Computed values

BaPtH6 [R-3m, #166] / HSE / calculated least direct gap: 4.16 eV / calculated band gap with spin-orbit coupling: 3.70 eV / calculated least direct gap with spin-orbit coupling: 4.12 eV
C14H12Cl2O2 [P-1, #2] / r2SCAN+rVV10 / calculated least direct gap: 2.49 eV
Ag2PdF8 [P21/c, #14] / HSE / calculated least direct gap: 2.37 eV
Na3BiO4 [P2/c, #13] / HSE / calculated least direct gap: 2.72 eV / calculated band gap with spin-orbit coupling: 2.61 eV / calculated least direct gap with spin-orbit coupling: 2.76 eV; vs experiment: band gap = 2.61 eV (monoclinic, powder)